Simulation summary

crystal	space group	system	observed	method	remark	result
WPt2Cu	#123	neutral Cu_Pt defect, 32-atom cell	-	r2SCAN	-	mean outward shift of the defect site's first shell of neighbours -0.036 Å; largest shift of a host atom 0.071 Å
monoclinic ZnAs2	-	Cd_Zn defect (site 1 of 2), 1 in 16	-	HSE06	-	substitution energy 0.49 eV
La2Pt3HfGe4	#21	Si_Ge defect (site 1 of 3), 1 in 12	-	optB88-vdW	-	density of states within about 0.4 eV of the Fermi level 0.389 states/eV per atom
Ga2AsSb	#31	(1 0 0) slab, 8.3 Å film	-	HISS	-	ionization energy 5.37 eV
Ba2SrPbSe4	#10	neutral V_Se defect (next to 3 Ba, 1 Pb and 2 Sr), 32-atom cell, from the pure elements	-	SevenNet-0 (machine-learned potential)	-	formation energy 2.29 eV
Y2Mn2ReNiSi4	#82	-	-	r2SCAN	-	formation energy -0.68 eV per atom
CaMgGe	#129	(1 0 0) slab, 13.1 Å film	-	BEEF-vdW	-	ionization energy 3.45 eV
CuBr2	C2/m	-	volume = 25.58 Å³/atom (293 K, diffraction)	LDA	doubtful: it relaxed to a cell whose proportions differ from the given one's by over 8%	volume 21.8 Å³ per atom
CaZr2TeO8	#65	Y_Ca defect, 1 in 4	-	SevenNet-l3i5 (machine-learned potential)	-	substitution energy -1.59 eV
tetragonal CrB	-	-	a = 2.94, c = 15.72 Å (MoB type (low-temperature modification)), density = 6200 kg/m³ (tetragonal)	r2SCAN	-	lattice constant a 2.903 Å; lattice constant c 15.60 Å; density 6.346 g/cm³; mean distance to the nearest neighbour 1.959 Å; mean distance from Cr to its 7 nearest neighbours 2.175 Å
BaRh2SnAs	#107	Zn_As defect, 1 in 5	-	HSE06	-	substitution energy 1.27 eV
V3Ru2	P4/mmm	-	-	PBEsol	-	volume 13.0 Å³ per atom
AsTe2	#164	(11-20) slab, 14.5 Å film	-	HISS	-	calculated band gap 0.00 eV
Y3Cu4Si2Ge2	#8	-	-	r2SCAN	-	density of states within about 0.4 eV of the Fermi level 0.219 states/eV per atom; energy of mixing from Y3Cu4Si4 and Y3Cu4Ge4 in the Immm structure 0.639 meV/atom
GeS2	Fdd2	Sn substituting for S (site 1 of 3), 1 in 24	-	PBEsol	doubtful: it relaxed to a cell whose proportions differ from the given one's by over 8%	substitution energy 1.07 eV
Ga2SbBi	#122	-	-	HSE06	-	calculated band gap 0.00 eV
YRhInGa4	#123	Sn_Ga defect, 1 in 16	-	PBEsol	-	substitution energy 0.39 eV
Ba4SnGeP4	#4	-	-	PBEsol	-	volume 29.8 Å³ per atom
Ca4Al3Si	Pmm2	-	-	HSE06	-	density of states within about 0.4 eV of the Fermi level 0.407 states/eV per atom
LT-TiPtGe	-	W_Ti defect, 1 in 8	-	optB88-vdW	doubtful: the moment doesn't fit the electron count, so bands are partly filled on this k-mesh	net spin moment of the cell 1.665 μB; largest spin moment on one atom 0.756 μB
La2YSb2	#127	-	-	r2SCAN	-	density of states within about 0.4 eV of the Fermi level 0.835 states/eV per atom
HfNi4Al3	#166	neutral Ni_Hf defect, 32-atom cell	-	HSE12	-	density of states within about 0.4 eV of the Fermi level 0.334 states/eV per atom
HfZr	P-6m2	neutral Zr-on-Hf antisite, under +3% of biaxial strain in the (0001) plane, 36-atom cell, Hf-rich	-	TPSS	doubtful: it includes the strain energy of another functional's geometry	formation energy -0.03 eV
ZrNb2WN4	#156	-	-	PET-OMAD-S (machine-learned potential)	-	shear modulus (Hill average) 151.8 GPa; Young's modulus (Hill average) 387.8 GPa; elastic constant C11 479.2 GPa; elastic constant C12 198.6 GPa; elastic constant C13 193.9 GPa; elastic constant C33 477.9 GPa
Sn3Br2I4	P-3m1	-	-	optB88-vdW	-	calculated widest gap near the Fermi level 1.627 eV; calculated gap between filled and empty levels 1.627 eV
Ba3In2Ge4	#12	Sb_Ge defect (next to 3 In), 1 in 12	-	r2SCAN	-	substitution energy -0.42 eV
GeO2	I-4	N substituting for O (site 2 of 2), 1 in 24	-	PBEsol	-	net spin moment of the cell 1 μB; largest spin moment on one atom 0.664 μB
GaAlAsSb	Pmm2	(010) surface, 6.3 Å film	-	HSE06	-	calculated smallest direct gap 1.089 eV
Pd5Au	#12	(1 0 0) slab, 6.8 Å film	-	PBEsol	-	surface energy 1.60 J/m²
BaMgF4	#36	(0 1 0) slab, 14.6 Å film	-	PET-MAD-S 1.6 (machine-learned potential)	-	surface energy 0.40 J/m²
Ta5Mo	#65	(0 1 0) slab, 6.9 Å film	-	LDA	-	density of states within about 0.2 eV of the Fermi level 1.220 states/eV per atom
Sc3MoN4	#13	-	-	HSE06	-	calculated band gap 0.00 eV